tetragonal Al₂CuO₄ (space group #111)
functional: PBEsol
volumetric mass density: 3.692 g/cc
mean distance to the closest neighbouring atom: 1.805 Å
unit-cell parameter a: 4.251 Å
cell parameter along the c axis: 4.519 Å
mean Cu-site bond distance (CN = 4): 1.967 Å
experimental value: Al2CuO4 (spinel, Fd-3m): density = 4.6 g/cm³ (X-ray density)

tetragonal Co₄CuNi₂Pt (space group #99)
functional: MACE-MPA-0 (machine-learned potential)
c44: 133.8 GPa
Voigt-Reuss-Hill Poisson ratio ν_VRH: 0.281
aggregate compressional wave velocity VP: 5.576 km/s
speed of sound (shear waves, polycrystal): 3.079 km/s
Debye temperature from elastic constants: 448.3 K

trigonal Sn₉C₇ (space group #156)
functional: HSE06
computed energy band gap: 0.00 eV

trigonal ordered CdS₀.₅Se₀.₂₅Te₀.₂₅ (space group #156), -3% uniaxial strain parallel to [0001]
functional: MACE-MPA-0 (machine-learned potential)
wavenumber of the lowest-lying optical phonon at the Brillouin zone centre (negative if imaginary): 26.11 cm^-1

orthorhombic Ni₃Ti₃GeSi₂ (space group #44)
functional: HSE06
computed lowest direct band-gap energy E_dir: 1.148 eV
median photon energy of the optical transitions: 3.072 eV

monoclinic Bi₂Hg₃S₂Cl₈ (space group #12)
functional: PBE0@PBE
computed lowest direct band-gap energy E_dir: 4.833 eV
experimental value: band gap = 3.26 eV (optical measurement)

NaUO4 (space group R-3m), +3.6% biaxial strain in the (0001) plane
functional: HSE12s
density of states within about 0.2 eV of the Fermi energy: 0.189 states/eV per atom
strain-induced change in total energy: 28.81 meV atom⁻¹
average in-plane stress (σxx + σyy)/2 (tensile > 0): 9.130 GPa

tetragonal ordered In₂.₅Ga₀.₅Te₄ (space group #82)
functional: MACE-MPA-0 (machine-learned potential)
bulk elastic modulus: 30 GPa